Computed values

compound	symmetry	case	theory	result	experiment
Co-Cu-Al compound Co3Cu3Al2	Amm2	-	DFT-r2SCAN	magnetic moment per atom 0.54 μB/atom	-
cesium silver zirconium selenide (Cs2Ag2ZrSe4)	C222	-	optB88-vdW	ΔEf -1.14 eV/atom	-
HoSb2O4Cl	P4/mmm	-	MACE-MPA-0 (machine-learned potential)	ΔEf -2.19 eV/atom	-
delafossite silver aluminate	R-3m	uniaxial strain ∥ [1-100]: -0.8%	DFT-HSE06	calculated electronic band gap 2.85 eV	unstrained AgAlO2 (3-layer polytype, R-3m): band gap = 3.2 eV (powder, diffuse reflectance)
cadmium magnesium oxide (CdMgO2)	Cmc2_1	-	DFT-HSE06	calculated electronic band gap 1.98 eV	-
Ba2BiTaO6	C2/m	+1.5% uniaxial strain along [001]	DFT-PBEsol	strong-absorption edge at α = 10 × 10⁴ cm⁻¹ 3.219 eV; reflectance at 589 nm 20.11 %; index of refraction at 589 nm 2.626; optical extinction coefficient at a wavelength of 589 nm 0.001; index of refraction at 193 nm 1.776; optical extinction coefficient at a wavelength of 193 nm 1.346	-
MoSn4S8Se2	P3m1	-	DFT-HSE06	DOS within ~0.4 eV of EF 0.086 states/eV per atom	-
Pb7Se3Te4	R-3m	+0.8% uniaxial strain along [0001]	DFT-PBEsol	hole conductivity effective mass (directional harmonic mean) 0.105 m_e; strain energy 0.257 meV per atom; uniaxial stress (tension positive) 0.344 GPa	-
V2Pt3S4Se6	P3m1	+1.5% (0001) biaxial strain, out-of-plane dimension fixed	HSE06+D3(BJ)	magnetic moment per atom 0.14 μB/atom	-
tungsten manganese boride (WMn2B4)	Immm	+4.5% biaxial strain parallel to (010)	PBEsol+DMFT	calculated electronic band gap 0.00 eV	-
Y-Sc-Pd-Cu compound YSc3Pd8Cu4	Immm	uniaxial strain ∥ [001]: +1.5%	DFT-PBEsol	DOS within ~0.4 eV of EF 0.321 states/eV per atom; strain energy 1.371 meV per atom; uniaxial stress (tension positive) 2.000 GPa	-
TiTaCo3Ag	R3m	-	DFT-HSE06	DOS within ~0.2 eV of EF 0.394 states/eV per atom; spin polarization around the Fermi energy 44.19 %; max. atomic spin moment ms 2.020 μB	-